Q: What does PET-OMat-S (machine-learned potential) give for Ba3NAs in Pm-3m (-0.5% uniaxial strain parallel to [111]) (remark: without LO-TO splitting)?
A: The top zone-centre optical mode is 117 1/cm.

Experimentally, unstrained Sb2SeTe2 (rhombohedral tetradymite-type, R-3m) has a highest zone-centre phonon of 168 cm⁻¹ (300 K, polarised micro-Raman).
Q: What does DFT-LDA give for tetradymite-type Sb2SeTe2 in R-3m (+3.6% uniaxial strain along [0001], other dimensions held) (remark: without LO-TO splitting)?
A: The top zone-centre optical mode is 181 1/cm.